Calculated properties

Compound; Space group; Case; Theory; νH; Longitudinal wave speed cL in a polycrystal [km s⁻¹]; S-wave velocity of the polycrystalline material [km s⁻¹]; Debye temperature ΘD from the average sound velocity [K]; measured
sodium cadmium germanide (Na2CdGe); F-43m; -; DFT-LDA; 0.289; 3.642; 1.984; 243.2; -
lead titanium oxide (PbTiO3); Pm-3m; fixed PbHfO3 cell; GGA-PBEsol; 0.233; 5.082; 2.998; 410.6; "unstrained PbTiO3 (perovskite, P4mm): Poisson's ratio = 0.2 (ceramic, approximate); unstrained PbTiO3 (P4mm): Debye temperature = 337 K (polycrystal, calorimetric, specific heat)"